DFT results

SnGe₄Si [Imm2], at 3 gigapascals | DFT (PBEsol) (remark: without LO-TO splitting) | highest Γ-point phonon frequency 378 cm^-1
Cs₂Na₃LiSbAs [Pm] | PET-OMat-S (machine-learned potential) (remark: without LO-TO splitting) | highest Γ-point phonon frequency 261 cm^-1
InGaAlVAs₄ [Pm] | DFT (PBEsol) (remark: without LO-TO splitting) | highest Γ-point phonon frequency 344 cm^-1
Y₆CoO₁₂ [R3̄] | r2SCAN meta-GGA (remark: without LO-TO splitting) | highest Γ-point phonon frequency 600 cm^-1
MgPtSi [P4/nmm] | DFT (PBEsol) (remark: without LO-TO splitting) | highest Γ-point phonon frequency 361 cm^-1
Ag₂InGaSSe₃ [P1] | DFT (PBEsol) (remark: without LO-TO splitting) | highest Γ-point phonon frequency 320 cm^-1
AlAsSiSe [P3m1] | PET-MAD-S 1.6+D3(BJ) (machine-learned potential) (remark: without LO-TO splitting) | highest Γ-point phonon frequency 492 cm^-1
Cd₅Se₃Te₂ [Imm2], (010)-plane biaxial strain: +1.6% | PET-OMAD-S+D3(BJ) (machine-learned potential) (remark: without LO-TO splitting) | highest Γ-point phonon frequency 195 cm^-1
Al₂CO [P4̄m2] | MACE-MPA-0 (machine-learned potential) (remark: without LO-TO splitting) | highest Γ-point phonon frequency 774 cm^-1
Ca5TeSe4 [Immm], at 1.5 GPa | r2SCAN meta-GGA (remark: without LO-TO splitting) | highest Γ-point phonon frequency 250 cm^-1
Ti₅Te [Cmmm], at 4 gigapascals | HSE06 hybrid DFT (remark: without LO-TO splitting) | highest Γ-point phonon frequency 307 cm^-1
LiCa2AgBr6 [R3], +4.5% uniaxial strain along [1-100] | PBEsol+D3 (remark: without LO-TO splitting) | highest Γ-point phonon frequency 288 cm^-1
CaYPt₂ [P4/mmm] | PET-OMat-S (machine-learned potential) (remark: without LO-TO splitting) | highest Γ-point phonon frequency 222 cm^-1
CuSi [Immm], at 7.5 gigapascals | HSE06 hybrid DFT (remark: without LO-TO splitting) | highest Γ-point phonon frequency 472 cm^-1
Cd₃Hg₂Se₂Te₃ [R3m] | MACE-MPA-0+D3(BJ) (machine-learned potential) (remark: without LO-TO splitting) | highest Γ-point phonon frequency 173 cm^-1
SrPbCu₂O₂Se₂ [P3m1] | r2SCAN+rVV10 (remark: without LO-TO splitting) | highest Γ-point phonon frequency 499 cm^-1
CsClF [I4/mmm] | r2SCAN meta-GGA (remark: without LO-TO splitting) | highest Γ-point phonon frequency 412 cm^-1
Cs₂CdS₂ [Ibam], (010)-plane biaxial strain: +1.6% | r2SCAN meta-GGA (remark: without LO-TO splitting) | highest Γ-point phonon frequency 263 cm^-1
LiLa₂NbO₆ [P2₁/c], +1% equibiaxial strain in (001), other strain components zero | DFT (PBEsol) (remark: without LO-TO splitting) | highest Γ-point phonon frequency 696 cm^-1
Nb₂MoCo [P4/mmm], uniaxial strain ε = +1.2% along [001] | SevenNet-l3i5 (machine-learned potential) (remark: without LO-TO splitting) | highest Γ-point phonon frequency 215 cm^-1
SiPtO₄ [P2/m] | MACE-MPA-0 (machine-learned potential) (remark: doubtful; without LO-TO splitting) | highest Γ-point phonon frequency 799 cm^-1
GaB₃N₃As [R3m], lattice parameters set to AlB₃N₃As values | PET-OMAD-S (machine-learned potential) (remark: without LO-TO splitting) | highest Γ-point phonon frequency 1147 cm^-1
MgTe [F4̄3m], (001)-plane biaxial strain: +0.8% | DFT (PBEsol) (remark: without LO-TO splitting) | highest Γ-point phonon frequency 238 cm^-1; vs experiment: unstrained MgTe (phase not stated): zone-centre TO phonon 235 cm⁻¹ (300 K, Raman spectroscopy)
CdZn3S3Se [R3m], +1.5% shear strain between [0001] and [11-20] | r2SCAN meta-GGA (remark: without LO-TO splitting) | highest Γ-point phonon frequency 338 cm^-1
SnBi2Se2Te2 [R3m], -1.6% biaxial strain in the (0001) plane | GFN1-xTB (tight binding) (remark: without LO-TO splitting) | highest Γ-point phonon frequency 209 cm^-1
YCuTe2O8 [P-1] | MACE-MPA-0 (machine-learned potential) (remark: doubtful: it relaxed to a cell whose proportions differ from the given one's by over 8%; without LO-TO splitting) | highest Γ-point phonon frequency 738 cm^-1
ZrO2 [P42/nmc], +3% uniaxial strain along [100] | DFT (PBEsol) (remark: without LO-TO splitting) | highest Γ-point phonon frequency 638 cm^-1; vs experiment: unstrained ZrO2 (tetragonal, P42/nmc): highest zone-centre phonon 648 cm⁻¹ (powder, Raman spectroscopy)
WMo₃ [Cmmm] | DFT (PBEsol) (remark: without LO-TO splitting) | highest Γ-point phonon frequency 262 cm^-1
Sr₂Ru₄Si₂AsP [Amm2], uniaxial strain ε = -2% along [010] | DFT (PBEsol) (remark: without LO-TO splitting) | highest Γ-point phonon frequency 401 cm^-1
KNa₂Au₃BiSb [R3m] | DFT (PBEsol) (remark: without LO-TO splitting) | highest Γ-point phonon frequency 189 cm^-1
Ge2Sn2SSe3 [Pmm2] | MACE-MPA-0 (machine-learned potential) (remark: without LO-TO splitting) | highest Γ-point phonon frequency 202 cm^-1
In₅AlAs₂Sb₄ [P3m1], (0001)-plane biaxial strain: +1% | r2SCAN meta-GGA (remark: without LO-TO splitting) | highest Γ-point phonon frequency 342 cm^-1